First-principles data

trigonal Zr6AgP3S6 in P-31m, no. 162 / r²SCAN / calculated band gap: 0.00 eV
BiS2 in Cmc21 / HSE06 / calculated band gap: 1.66 eV; vs measured: BiS2 (monoclinic high-pressure phase, C2/m): band gap = 1.1 eV (powder, UV-Vis-NIR spectroscopy)
rhombohedral IrCuO2 in R-3m, no. 166 / r²SCAN / calculated band gap: 1.26 eV
orthorhombic LaTaO4 (lanthanum orthotantalate) in Pbca, no. 61 / r2SCANh / calculated band gap: 4.13 eV
orthorhombic lanthanum indium oxide in Pnma, no. 62 / r2SCANh / calculated band gap: 4.33 eV
tetragonal Ti28ZnN35 in I4/m, no. 87 / r²SCAN / calculated band gap: 0.00 eV
monoclinic SnCo4Ti4Sb3H in Cm, no. 8 / r²SCAN / calculated band gap: 0.94 eV
cubic RuEu2H6 in Fm-3m, no. 225 / HSE06 / calculated band gap: 1.78 eV
rhombohedral RaBa23Bi15O64N in R3m, no. 160 / HSE06 / calculated band gap: 1.57 eV
trigonal MgBiCsTeO6 in P312, no. 149 / HSE06 / calculated band gap: 4.04 eV
tetragonal ReNd2O5 in I4/m, no. 87 / HSE06 (remark: 4f levels left out) / calculated band gap: 2.09 eV
orthorhombic HTeO3 in Pna2_1, no. 33 / HSE06 / calculated band gap: 3.97 eV
SrCuN in Pnma / DD-r2SCANH with spin-orbit coupling / calculated band gap: 1.05 eV
trigonal W4Zr3Hf3N6S8Br4F2 in P3, no. 143 / HSE06 / calculated band gap: 1.93 eV
orthorhombic Zn6As3Br2Cl in Pbam, no. 55 / r2SCAN+rVV10 / calculated band gap: 1.95 eV
orthorhombic Ba3Ge4Se in Pnma, no. 62 / r²SCAN / calculated band gap: 1.25 eV
monoclinic Be3Li10O8 in P2/c, no. 13, start: r²SCAN / GW (G0W0@r2SCAN) / calculated band gap: 8.36 eV
orthorhombic AgCsI2 in Pcca, no. 54 / HSE06 / calculated band gap: 3.05 eV
monoclinic Cu10Li12Te11 in C2, no. 5 / DD-r2SCANH with spin-orbit coupling / calculated band gap: 1.99 eV
tetragonal Au2Cu3 in I4/mmm, no. 139 / optB86b-vdW / calculated band gap: 0.00 eV
monoclinic Ba24NaN8F23 in Cm, no. 8 / r2SCANh / calculated band gap: 0.73 eV
RhCuGa2 in P4222 / r2SCAN+rVV10 / calculated band gap: 0.00 eV
trigonal GdHf16VC9N36 in P3, no. 143 / r²SCAN / calculated band gap: 1.96 eV
triclinic TaIrTi6Sr16O32 in P-1, no. 2 / r2SCANh / calculated band gap: 2.04 eV
triclinic ordered Ba0.5Ca0.5H2 in P-1, no. 2 / DD-RSH-CAM with spin-orbit coupling / calculated band gap: 4.01 eV
ZnAlAsS in R3m / r2SCANh / calculated band gap: 2.38 eV
triclinic VTi7Ba31KN32 in P1, no. 1 / r2SCANh / calculated band gap: 1.71 eV
Sr8InSn7O24 in P-1 / r2SCANh / calculated band gap: 0.00 eV
monoclinic Ti2YCeBa2N6 in P2_1, no. 4 / r²SCAN / calculated band gap: 0.17 eV
tetragonal AlBe6Cd8LiTe16 in P-4, no. 81 / HSE06 / calculated band gap: 2.31 eV
rhombohedral SnCaSeS in R3m, no. 160 / HSE06 with spin-orbit coupling / calculated band gap: 1.56 eV
trigonal ReBi3BaNaKO13 in P-3, no. 147 / HSE06 / calculated band gap: 2.70 eV